Calculated properties

Q: What does r2SCAN+rVV10 give for hexagonal lead dioxide (PbO2) (#186)?
A: The atomic volume is 14 Å³ per atom.
Experiment gives PbO2 (P42/mnm) a volume of 13.88 Å³/atom (diffraction).

Q: What does r2SCAN give for cubic Fe3InN (#221)?
A: The atomic volume is 12 Å³ per atom.

Task: estimate the r2SCANh result for monoclinic rubidium tetrabromozincate (Rb2ZnBr4) (#11).
Answer: atomic volume 36 Å³ per atom
As measured, Rb2ZnBr4 (Pna21) has a volume of 35.64 Å³/atom (diffraction).

Q: What does r2SCAN give for monoclinic Rb3GdMgHfO6 (#5)?
A: The atomic volume is 16 Å³ per atom.